Computed values

At the SevenNet-l3i5 (machine-learned potential) level, Mg2HgZnTe4 (magnesium mercury zinc telluride) (space group Pm, no. 6) shows a G_VRH of 13.34 GPa, a Young's modulus (Voigt–Reuss–Hill average) of 35.46 GPa, a VRH Poisson's ratio of 0.329, a speed of sound (longitudinal, polycrystalline) of 3.217 km/s, a vt (polycrystal) of 1.625 km/s and a θD from elastic constants of 167.6 K.
At the rev-vdW-DF2 level, MoW3Te8 (space group Imm2) (+1% biaxial strain in the (010) plane) (remark: doubtful) shows a hole effective mass (harmonic mean over directions) of 1.294 m_e.
According to r2SCAN meta-GGA, intermetallic V11Fe (space group Immm, no. 71) has a θD from elastic constants of 353.7 K.
At the AM05 level, iron disilicide (space group Cmce, no. 64) ((100)-plane biaxial strain: -1.5%) shows a calculated Eg (direct) of 0.744 eV. When unstrained FeSi2 (beta-FeSi2, Cmce) is measured, the smallest direct gap is 0.89 eV (single crystal, 80 K, photoconductivity).
At the DFT-LDA level, B2 RuGa (biaxially strained by +1.5% in the (001) plane, cell otherwise fixed) shows an electronic density of states near the Fermi level (within about 0.2 eV) of 0.935 states/eV per atom and an average vF of 4.700 10⁵ m/s.
According to optPBE-vdW, intermetallic Hf4MnFe3 (space group P4/mmm, no. 123) (P = 8 GPa) has an electronic density of states near the Fermi level (within about 0.2 eV) of 0.562 states/eV per atom and a maximum atom-resolved spin moment of 0.001 μB.
According to DFT-LDA, intermetallic AgCu6 (space group R-3m, no. 166) has an electronic density of states near the Fermi level (within about 0.2 eV) of 0.291 states/eV per atom.
At the SevenNet-0 (machine-learned potential) level, Bi3O (bismuth oxide) (space group P63/mcm, no. 193) shows a c11 of 65.11 GPa, a c12 of 86.43 GPa, a c13 of 36.14 GPa, a c33 of 38.56 GPa and a c44 of -110.0 GPa.
At the DFT-LDA level, intermetallic MnCo3Pd2Ni2 (space group P-4m2, no. 115) shows a lowest ω_opt(Γ) (< 0 if imaginary) of 123.9 cm-1.
At the r2SCAN meta-GGA level, intermetallic Ta2W9Mo (space group P-3m1, no. 164) ((11-20)-plane biaxial strain: -1.6%) shows a lattice constant a of 4.465 Å, a c-axis length of 10.90 Å, a mass density of 18.37 g/cc, a mean distance to the closest neighbouring atom of 2.703 Å, a minimum distance from Mo to its nearest neighbors of 2.689 Å and a first-shell Mo bond distance (max.) of 2.763 Å.
At the DFT (PBEsol) level, intermetallic NbRuCoTi (space group F-43m, no. 216) (remark: not the ground state) shows a lowest ω_opt(Γ) (< 0 if imaginary) of 173.5 cm-1.
At the DFT-LDA level, intermetallic Y4Pt3Ga (space group Pmm2, no. 25) shows an electronic density of states near the Fermi level (within about 0.2 eV) of 0.690 states/eV per atom.
At the SCAN level, K2Li4SbAs (space group Pmm2) (+2.25% biaxial strain in the (001) plane) shows an average volume per atom of 26.1 Å³ per atom.
At the LAK level, TaPd2 (space group Immm) (remark: doubtful: it includes the strain energy of another functional's geometry) shows an E_f of -0.30 eV/atom.
According to r2SCAN meta-GGA, PuF3 (space group P63/mmc) has an average volume per atom of 13.1 Å³ per atom.
According to HSE06@PBE, InGa5P6 (space group Pmm2) (+2.25% shear strain between [100] and [010]) (remark: doubtful: the k-points may have missed a band edge, or a crossing of bands) has a calculated band gap of 2.08 eV.